{"formula": "L10 FeNi", "xc": "AM05", "N(E) within ~0.2 eV of EF [states/eV per atom]": 0.647, "average Fermi velocity [10⁵ m/s]": 4.546, "spin polarization near the Fermi level [%]": -28.71, "maximum local spin moment [μ_B]": 2.543, "observed": "Fe0.5Ni0.5 (alloy, Fm-3m): ordered moment 2.54 μB (single crystal, for Fe, 300 K, disordered, neutron scattering)"}
{"formula": "wurtzite CdSe", "sg": "P63mc, hexagonal", "case": "+0.5% uniaxial strain along [0001]", "xc": "GGA-PBE", "length of lattice vector a [angstrom]": 4.381, "unit cell dimension c [angstrom]": 7.196, "ρ [g cm⁻³]": 5.314, "average nearest-neighbor distance [angstrom]": 2.686, "min. Se–1NN distance [angstrom]": 2.686, "largest Se–ligand distance in the first coordination shell [angstrom]": 2.695, "observed": "unstrained CdSe (hexagonal, P63mc): density 5.67 g/cm³; unstrained CdSe (wurtzite, P63mc): a = 4.299, c = 7.01 Å (298 K)"}
{"formula": "Pb4SnSeTe4", "sg": "Imm2, orthorhombic", "case": "+2.4% uniaxial strain along [001]", "xc": "GFN1-xTB (tight binding)", "strain-induced change in total energy [meV/atom]": 2.752, "longitudinal stress in uniaxial tension (+) or compression (−) [GPa]": 1.319}
{"formula": "Ta3Mo2VC6", "sg": "Pm, monoclinic", "case": "-4.5% biaxial strain in the (100) plane", "xc": "r²SCAN", "N(E) within ~0.4 eV of EF [states/eV per atom]": 0.413}
{"formula": "MgZnO2", "sg": "R-3m", "case": "-1% uniaxial strain along [0001]", "xc": "GW (G₀W₀@PBE)", "theoretical direct band gap [eV]": 5.021, "observed": "MgZnO2 (alloy, P63mc): band gap 4.5 eV (film)"}
{"formula": "Hf3Ge3N8", "sg": "R-3m, rhombohedral", "xc": "r²SCAN", "remark": "doubtful", "E_form [eV atom⁻¹]": -0.81}
{"formula": "Ti10CuSn6", "sg": "P-31m", "case": "+4.5% shear strain between [1-100] and [11-20]", "xc": "GGA-PBEsol", "average nearest-neighbor distance [angstrom]": 2.640, "min. Sn–1NN distance [angstrom]": 2.704, "largest Sn–ligand distance in the first coordination shell [angstrom]": 3.450}
{"formula": "Ta5MoC6", "sg": "P-3m1, trigonal", "xc": "PET-MAD-S 1.6 (machine-learned potential)", "average volume per atom [Å³/atom]": 11.0}
{"formula": "NaLaScNbO6", "sg": "C2/m, monoclinic", "xc": "GGA-PBEsol", "remark": "doubtful", "me* [m0]": 0.81}
{"formula": "RbW2O6", "sg": "Fd-3m", "case": "-1.6% biaxial strain in the (001) plane", "xc": "LDA", "mean in-plane stress (negative in compression) [GPa]": -4.033}
{"formula": "Cr6CoCu", "sg": "P-6m2, hexagonal", "xc": "GGA-PBE", "ρ [g cm⁻³]": 7.778, "average nearest-neighbor distance [angstrom]": 2.478, "length of lattice vector a [angstrom]": 5.108, "unit cell dimension c [angstrom]": 4.104, "average Cr-site bond length (12 nearest neighbors) [angstrom]": 2.535}
{"formula": "B20 CoSi", "sg": "P213", "xc": "PET-OMat-S+D3(BJ) (machine-learned potential)", "remark": "without LO-TO splitting", "ω_max(Γ) [cm^-1]": 452, "observed": "highest zone-centre phonon 423.4 cm⁻¹ (B20 cubic, single crystal, 40 K, inelastic neutron scattering)"}
{"formula": "Mn2CoNiP2", "sg": "Pmn21, orthorhombic", "case": "+4.5% biaxial strain in the (001) plane", "xc": "LDA", "magnetic moment [μ_B/atom]": 0.84}
{"formula": "NaLaVO4", "sg": "I4mm, tetragonal", "case": "spins alternating (001) planes", "xc": "GGA-PBE", "average volume per atom [Å³/atom]": 12.6}
{"formula": "Ru7Ni3", "sg": "Amm2, orthorhombic", "xc": "PET-OMat-S (machine-learned potential)", "G_VRH [GPa]": 127.6, "Hill-averaged Young's modulus [GPa]": 329.3, "Voigt-Reuss-Hill Poisson ratio ν_VRH": 0.290, "polycrystalline longitudinal elastic wave velocity vl [km/s]": 6.182, "isotropic aggregate VS [km/s]": 3.359, "Debye temperature derived from elastic moduli [K]": 474.8}
{"formula": "tsumoite (BiTe)", "case": "+0.8% biaxial strain in the (0001) plane", "xc": "PBE+D3(BJ)", "average volume per atom [Å³/atom]": 33.9, "observed": "unstrained BiTe (P-3m1): volume 33.89 Å³/atom (diffraction)"}
{"formula": "ilmenite LiNbO3", "xc": "SevenNet-0 (machine-learned potential)", "energy relative to the R-3c phase [meV/atom]": -5.56}
{"formula": "CdZn2S3", "sg": "P3m1, trigonal", "case": "-1.6% biaxial strain in the (0001) plane", "xc": "GGA-PBE", "theoretical direct band gap [eV]": 1.450}
{"formula": "BaSrZr2O6", "sg": "Fm-3m", "case": "at 8 GPa", "xc": "GGA-PBEsol", "remark": "doubtful", "directionally averaged hole effective mass (harmonic mean) [m0]": 1.185}
{"formula": "Ga5AlN6", "sg": "Cm, monoclinic", "case": "+1.6% biaxial strain in the (010) plane", "xc": "SevenNet-l3i5 (machine-learned potential)", "average volume per atom [Å³/atom]": 11.8}
{"formula": "Hf2TaS3Se3", "sg": "P3m1, trigonal", "case": "-2.4% biaxial strain in the (0001) plane", "xc": "PBE+D3(BJ)", "length of lattice vector a [angstrom]": 3.485, "unit cell dimension c [angstrom]": 17.92, "ρ [g cm⁻³]": 7.676, "average nearest-neighbor distance [angstrom]": 2.543, "min. Se–1NN distance [angstrom]": 2.612, "largest Se–ligand distance in the first coordination shell [angstrom]": 2.641}
{"formula": "In2GaNAs2", "sg": "P3m1", "xc": "PET-OMAD-S (machine-learned potential)", "average volume per atom [Å³/atom]": 21.8}
{"formula": "WSiC2", "sg": "Pmn21, orthorhombic", "case": "+1.5% biaxial strain in the (010) plane", "xc": "r²SCAN", "N(E) within ~0.2 eV of EF [states/eV per atom]": 0.428}
{"formula": "SnGe2N4", "sg": "Imma, orthorhombic", "xc": "PBE0@PBE", "theoretical VBM–CBM gap [eV]": 2.24}